We ran BEEF-vdW on InAlS₃ (space group #36) and found that its calculated minimum direct band gap is 2.025 eV.

When Sc₂GaN₃ (space group #47) is calculated with DFT (r2SCAN), the average volume per atom is 10.8 Å³/atom.

We ran DFT (r2SCAN) on ScZrRuCo (space group #99) (+2.4% biaxial strain parallel to (100)) and found that its average volume per atom is 16.8 Å³/atom.

We ran r2SCANh+SOC on GaAsO₄ (space group #216) and found that its calculated minimum direct band gap is 4.706 eV.

We ran DFT (PBEsol) on Mg4ZnCdSe6 (space group P1) and found that its average distance between Zn and its 4 nearest neighbours is 2.462 Å.

We ran SevenNet-0+D3(BJ) (machine-learned potential) on MgCd2Zn2O5 (space group R3m) and found that its lowest optical-branch frequency at the BZ center (negative for an imaginary mode) is 36.70 cm⁻¹.

We ran hybrid DFT (HSE06) on Ba2Ta2O7 (space group Imma) (+3.6% shear strain between [001] and [010]) and found that its calculated minimum direct band gap is 4.703 eV, its strain energy is 6.060 meV/atom and its shear stress is 3.655 GPa.

When HfMoSn (space group I4/mmm) is calculated with DFT (PBEsol), the average volume per atom is 19.7 Å³/atom.

We ran optB86b-vdW on Nb3MoCN2 (space group Immm) and found that its density of electronic states g(E) within roughly 0.2 eV on either side of the Fermi level is 0.403 states/eV per atom.

When LaScNi2Sn2 (space group P-3m1) (at 2 GPa) is calculated with DFT (PBEsol), the calculated band-gap energy is 0.00 eV.

When K₂AcSbS₄ (space group #10) is calculated with PET-OMat-S (machine-learned potential), the average volume per atom is 29.1 Å³/atom.

We ran HSE06+D3 on BCl (space group #137) (under 1.5 GPa) and found that its length of lattice vector a is 7.870 Å, its unit-cell parameter c is 5.224 Å, its density is 1.899 g cm⁻³, its mean nearest-neighbour distance is 1.692 Å, its shortest B–X distance (X in the first shell) is 1.674 Å and its longest B bond length in the first coordination shell is 1.709 Å. In the lab, BCl (P42/nmc) at ambient pressure shows a = 8.09, c = 5.45 Å (single crystal, single-crystal X-ray diffraction) and a density of 1.724 g/cm³ (single crystal, X-ray density, single-crystal X-ray diffraction).

We ran HISS on Al4PAs3 (space group P3m1) and found that its calculated band-gap energy is 2.66 eV.

When Ba₂SrH₃O₃Br₃ (space group #146) is calculated with DFT (r2SCAN), the directional harmonic mean hole mass ⟨1/mh*⟩⁻¹ is 1.364 m₀, the highest phonon frequency at q = 0 for the cell used in the calculation is 3738 cm⁻¹ and the mixing enthalpy with respect to P3m1 SrHOBr and P3m1 BaHOBr is -2.698 meV/atom.

When LiRbTe (space group F-43m) is calculated with WC, the calculated band-gap energy is 2.15 eV.

When Ga₂Al₃P₂Sb₃ (space group #160) is calculated with PET-OMAD-S (machine-learned potential), the K0 is 60 GPa.

When RbTlS (space group #156) is calculated with DFT (r2SCAN), the length of lattice vector a is 4.336 Å, the unit-cell parameter c is 6.359 Å, the density is 5.162 g cm⁻³ and the mean nearest-neighbour distance is 2.986 Å.

When K2CoF2Br2 (space group C2/m) is calculated with DFT (r2SCAN), the maximum spin magnetic moment on a single atom is 2.557 Bohr magnetons.

We ran PBEsol+U on delafossite CuGaO2 (space group R-3m) and found that its ε∞ (isotropic average) is 5.188, its polarization-averaged long-wavelength refractive index is 2.278 and its birefringence (ne − no) is -0.158.

We ran HSE06+D3(BJ) on BiSAt (space group #11) (+4.5% uniaxial deformation along [100]) (remark: without LO-TO splitting) and found that its highest-frequency Γ mode without LO–TO splitting is 260 cm⁻¹.

We ran BEEF-vdW on PdIn₂ (space group #140) and found that its lowest optical-branch frequency at the BZ center (negative for an imaginary mode) is 68.78 cm⁻¹.

We ran DFT (r2SCAN) on K₂CaCdSb₂ (space group #115) and found that its lowest optical-branch frequency at the BZ center (negative for an imaginary mode) is 71.92 cm⁻¹, its κl,avg (300 K) is 1.528 W/m-K, its phonon thermal conductivity perpendicular to the c-axis at 300 K is 1.830 W/m-K, its phonon thermal conductivity along the c-axis at 300 K is 0.924 W/m-K and its isotopically pure lattice thermal conductivity κ_pure at 300 K, averaged over x, y and z is 1.539 W/m-K.

When Ca₂Co₄Si₂GeSb (space group #38) is calculated with SCAN+rVV10 (remark: doubtful: it includes the strain energy of another functional's geometry), the mixing enthalpy with respect to I4mm CaCo₂SiGe and I4mm CaCo₂SiSb is 10.47 meV/atom.

We ran DFT (r2SCAN) on Hf₂ScMn₃Ge₃ (space group #38) and found that its density of electronic states g(E) within roughly 0.4 eV on either side of the Fermi level is 0.537 states/eV per atom, its spin polarization P close to the Fermi level is -29.52 %, its highest phonon frequency at q = 0 for the cell used in the calculation is 259.1 cm⁻¹, its maximum spin magnetic moment on a single atom is 3.563 Bohr magnetons and its mixing enthalpy with respect to P6̄2m ScMnGe and P6̄2m HfMnGe is 4.748 meV/atom.

We ran DFT (r2SCAN) on Mn₂CoSn (space group #216) (uniaxially strained by +2.4% along [111], zero transverse strain) and found that its net magnetic moment μ is 2.25 μB per atom. In the lab, unstrained Mn2CoSn (F-43m) shows a saturation moment per atom of 0.745 μB (polycrystal, 5 K, SQUID).

When Al₃PAs₂ (space group #156) is calculated with DFT (PBEsol), the lowest optical-branch frequency at the BZ center (negative for an imaginary mode) is 65.01 cm⁻¹, the κl,avg (300 K) is 47.18 W/m-K, the phonon thermal conductivity perpendicular to the c-axis at 300 K is 52.18 W/m-K, the phonon thermal conductivity along the c-axis at 300 K is 37.18 W/m-K, the isotopically pure lattice thermal conductivity κ_pure at 300 K, averaged over x, y and z is 47.18 W/m-K and the ε∞ (isotropic average) is 9.116.

We ran DFT (PBEsol) on ordered Ga₀.₅Al₀.₅Sb (space group #11) and found that its Voigt–Reuss–Hill shear modulus is 26.44 GPa, its modulus of elasticity (Hill average) is 67.48 GPa, its polycrystalline Poisson's ratio ν (Hill average) is 0.276, its HV (empirical estimate) is 3.992 GPa, its longitudinal wave speed cL in a polycrystal is 4.205 km/s and its polycrystalline transverse sound velocity is 2.339 km/s. In experiments on Ga0.5Al0.5Sb (alloy, F-43m), the Knoop hardness is 335 kgf/mm² (polycrystal).

We ran DFT (LDA) on Ba₃Sc₂WO₉ (space group #164) and found that its me* is 0.72 m₀.

We ran DFT (LDA) on GaAlNAs (space group #160) (under +2.4% shear between [0001] and [112̄0]) and found that its density of electronic states g(E) within roughly 0.2 eV on either side of the Fermi level is 0.154 states/eV per atom, its avg. Fermi velocity vF is 5.118 10⁵ m/s, its strain energy is 1.072 meV/atom and its shear stress is 0.908 GPa.

We ran DFT (r2SCAN) on Ge5C3 (space group R3m) (remark: without LO-TO splitting) and found that its highest-frequency Γ mode without LO–TO splitting is 1004 cm⁻¹.

When MgCdZn₂Te₄ (space group #38) is calculated with r2SCAN+D3(BJ), the static εr is 9.6.

When Zr₄TiMoN₆ (space group #156) is calculated with SevenNet-0 (machine-learned potential), the K0 is 240 GPa.